Crystal & Space group & Case & Method & Remark & Highest optical phonon frequency at Γ [cm^-1] & observed \\
\hline
PtNi$_3$ & R-3m & - & MEAM (force field) & without LO-TO splitting & 283 & - \\
rhombohedral graphite (C) & - & - & GFN1-xTB (tight binding) & without LO-TO splitting & 1501 & C (diamond, Fd-3m): highest zone-centre phonon = 1332 cm⁻¹ (single crystal, T2g, Raman) \\
C40 VSi$_2$ & - & - & PET-MAD-S 1.6 (machine-learned potential) & without LO-TO splitting & 436 & - \\
Na$_2$CsNbO$_4$ & I-42m & -2% biaxial strain parallel to (001) & BLYP+D3(BJ) & without LO-TO splitting & 795 & - \\
Sc$_2$MoAl$_3$ & R-3m & - & PET-OMat-S (machine-learned potential) & without LO-TO splitting & 436 & - \\
ordered Ga$_{0.5}$Al$_{0.5}$As$_{0.75}$Sb$_{0.25}$ & C2 & (001) in-plane biaxial strain of -3%, no out-of-plane cell relaxation & HSE & without LO-TO splitting & 387 & - \\
Ga$_3$Al$_3$P$_2$Sb$_4$ & P3m1 & uniaxially strained by +1.5% along [11-20] & r²SCAN & without LO-TO splitting & 418 & - \\
BeTlAlSe$_4$ & I-4 & - & BEEF-vdW & without LO-TO splitting & 454 & - \\
ordered SnS$_{1.5}$Te$_{0.5}$ & P3m1 & - & rVV10 & without LO-TO splitting & 303 & - \\
TiZrMoSi$_6$ & P2 & - & GGA-PBEsol & without LO-TO splitting & 407 & - \\
ScRh$_3$B$_2$ & P6/mmm & +1.5% [0001]/[1-100] shear strain & PET-OMAD-S (machine-learned potential) & without LO-TO splitting & 647 & - \\
Pb3CdSeTe3 & Amm2 & - & HISS & without LO-TO splitting & 142 & - \\
B5P3Sb2 & R3m & +1% biaxial strain in the (0001) plane & SevenNet-0+D3(BJ) (machine-learned potential) & without LO-TO splitting & 722 & - \\
B3N2P & I-4m2 & +4.5% uniaxial strain along [100], other dimensions held & PET-OMat-S (machine-learned potential) & without LO-TO splitting & 949 & - \\
NaLiTeO$_4$ & I-4 & +2.4% [110] uniaxial strain, lateral dimensions fixed & GGA-PBEsol & without LO-TO splitting & 766 & - \\
SrLi2Te2 & I4/mmm & - & PET-OMAD-S (machine-learned potential) & without LO-TO splitting & 357 & - \\
HgYOSe & C2 & - & GGA-PBEsol & without LO-TO splitting & 536 & - \\
LaAl$_2$GaN$_4$ & Pmm2 & - & GGA-PBEsol & without LO-TO splitting & 703 & - \\
MoSi2-type Ti2Pd & I4/mmm & -1.5% uniaxial strain along [100] & r²SCAN & without LO-TO splitting & 320 & - \\
ZrTe$_2$S$_6$ & C2/m & - & r2SCAN+D3(BJ) & without LO-TO splitting & 314 & - \\
BiSeBr & P6$_3$mc & - & PET-MAD-S 1.6+D3(BJ) (machine-learned potential) & without LO-TO splitting & 189 & BiSeBr (Pnma): highest zone-centre phonon = 180 cm⁻¹ (film, Raman) \\
Sr2CN2Cl2 & C2/m & - & r²SCAN & without LO-TO splitting & 2070 & - \\
Cu$_2$Au$_2$Ag & C2/c & +1.5% biaxial strain parallel to (001) & EAM (force field) & without LO-TO splitting & 198 & - \\
Co$_4$CuAgAl$_2$ & Cmmm & (001) in-plane biaxial strain of +4.5%, no out-of-plane cell relaxation & PET-OMat-S (machine-learned potential) & without LO-TO splitting & 297 & - \\
ordered Zr$_2$Sn$_{0.75}$Ge$_{0.25}$ & P422 & - & r²SCAN & without LO-TO splitting & 254 & - \\
Na$_3$AuS$_2$ & R-3c & - & GGA-PBEsol & without LO-TO splitting & 365 & - \\
ordered Si$_{2.5}$Ge$_{1.5}$C & Cm & - & PET-OMat-S (machine-learned potential) & without LO-TO splitting & 727 & - \\
ordered TlGaSe$_{1.5}$Te$_{0.5}$ & R3m & +2.4% biaxial strain parallel to (0001) & BEEF-vdW & without LO-TO splitting & 244 & - \\
Ba$_2$AuIn$_3$ & Cm & -3% biaxial strain parallel to (001) & CHGNet 0.3.0 (machine-learned potential) & without LO-TO splitting & 78 & - \\
ordered InAs$_{0.25}$Sb$_{0.75}$ & Pmm2 & +2% biaxial strain parallel to (001) & LDA & doubtful: differences from other cells or methods may come from unequal k-meshes, smearings or other settings; without LO-TO splitting & 204 & - \\
ordered Mg$_{1.5}$Zn$_{0.5}$SiO$_4$ & Cm & - & GGA-PBEsol & without LO-TO splitting & 855 & - \\
RbPI$_6$ & C2/m & - & GGA-PBEsol & without LO-TO splitting & 233 & - \\